crystal; space group; case; method; remark; result; measured
WO3; Pm-3m; +2.4% biaxial strain in the (001) plane; r2SCAN; without LO-TO splitting; top zone-centre optical mode 577 cm^-1; -
PbSn; F222; (100) biaxial strain, ε = -1%; PBEsol; -; volume 28.8 Å³/atom; -
Co3NiSi4; R3; -; PBE; -; DOS within ~0.2 eV of E_F 0.392 states/eV per atom; -
Mg2Cd4S3Se3; P3m1; -; GLLB-SC; -; electron band mass 0.19 m_0; -
ordered Mg0.5Cd0.5Te; R3m; (0001) biaxial strain, ε = -2%; HSE06@PBE; -; calculated minimum direct energy gap 2.127 eV; -
zirconium tetrachloride; P2/c; uniaxial strain ε = -3% along [100]; PBE+D3(BJ); -; "E_strain 1.276 meV atom⁻¹; σ_uniaxial (tensile > 0) -0.400 GPa"; -
Hf3Si3N8; C2; pressurized to 5 GPa; r2SCAN; -; calculated minimum direct energy gap 2.211 eV; -
L12 Cu3Ag; Pm-3m; +2% biaxial strain in (001), no Poisson relaxation; AM05; -; "DOS within ~0.2 eV of E_F 0.282 states/eV per atom; E_strain 11.64 meV atom⁻¹; half-trace of the in-plane stress tensor (compression negative) 6.337 GPa"; -
SrPbTi2O6; I-42m; -; WC; doubtful; electron band mass 0.61 m_0; -
PtCu3; Pm-3m; -; EAM (force field); -; volume 11.8 Å³/atom; -
SrZrO3; P4mm; -; HSE06; -; calculated VBM–CBM gap 4.92 eV; -
Mg2InPO2; I4/mmm; -; PBE; -; volume 15.2 Å³/atom; -
LaYCu2Sb4; P4mm; +2.4% biaxial strain in the (110) plane; PBEsol; -; volume 23.8 Å³/atom; -
SnO; Cmc21; -; PBE+D3(BJ); -; electron band mass 0.27 m_0; -
hafnium diselenide; -; sheet, in-plane strain: +2%, biaxial; HSE06; -; calculated VBM–CBM gap 1.47 eV; -
vacancy-ordered double perovskite cesium hexachlorostannate; -; (001) biaxial strain, ε = +0.75%; PBEsol; -; calculated VBM–CBM gap 2.59 eV; unstrained Cs2SnCl6 (Fm-3m): optical gap = 4.89 eV (powder, diffuse reflectance)
rock-salt germanium carbide; -; -; r2SCAN; -; "DOS within ~0.2 eV of E_F 0.394 states/eV per atom; mean carrier speed at the Fermi energy 7.134 10⁵ m/s; ΔE (vs. R3m phase) 925.9 meV atom⁻¹"; -
GeAsSe; -; sheet, in-plane strain: +3%, biaxial; PBEsol; -; EA 4.07 eV; -
ReHfTe4; P3m1; -; rev-vdW-DF2; -; "DOS within ~0.2 eV of E_F 0.599 states/eV per atom; spin polarization around the Fermi energy 45.22 %; largest single-site spin moment (m_max) 0.949 Bohr magnetons"; -
SrTaO2Se; P4/mmm; -; PW91; -; DOS within ~0.2 eV of E_F 0.309 states/eV per atom; -
Ta2V3Mo3; Pmm2; -; PET-OMat-S (machine-learned potential); -; formation enthalpy -0.06 eV/atom; -
InCu3O2; Cmme; -; LAK; doubtful: it includes the strain energy of another functional's geometry; formation enthalpy -0.64 eV/atom; -
sulfur; P3_221; (0001) biaxial strain, ε = +0.75%; PET-OMAD-S+D3(BJ) (machine-learned potential); -; "E_strain 0.267 meV atom⁻¹; half-trace of the in-plane stress tensor (compression negative) 0.278 GPa"; -
Al4NP2As; R3m; -; GFN1-xTB (tight binding); -; volume 19.3 Å³/atom; -
MgCd2S2Se; P3m1; -; LDA; without LO-TO splitting; top zone-centre optical mode 346 cm^-1; -
CuAlCl4; P-42c; -; PBE; -; formation enthalpy -1.23 eV/atom; -
ordered Si0.5Ge0.25Sn0.25; Pmm2; -; PET-MAD-S 1.6 (machine-learned potential); -; volume 24.1 Å³/atom; -
Co3GeSi2; Cmmm; (010) biaxial strain, ε = +1%; PBEsol; -; "a-axis lattice constant 4.026 Å; unit-cell edge length b 11.89 Å; c-axis length 2.788 Å; ρ 7.603 g/cm3; average nearest-neighbour interatomic distance 2.385 Å; minimum first-shell coordination distance d_min of Si 2.358 Å"; -
Ge4Si5C5; Cm; uniaxial strain ε = -3.6% along [100]; PET-OMat-S (machine-learned potential); -; volume 13.7 Å³/atom; -
InAl2Sb2As; P3m1; -; PBEsol; -; bulk elastic modulus 54 GPa; -
ordered SnSe0.5Te0.5; Cm; uniaxial strain ∥ [001]: +1.5%, transverse dimensions constant; PBEsol; -; "E_strain 1.372 meV atom⁻¹; σ_uniaxial (tensile > 0) 1.185 GPa"; -
NaLiPd6; C2/m; -; r2SCAN; -; "minimum first-shell coordination distance d_min of Li 2.679 Å; longest Li–X distance (X = first-shell neighbor) 2.792 Å"; -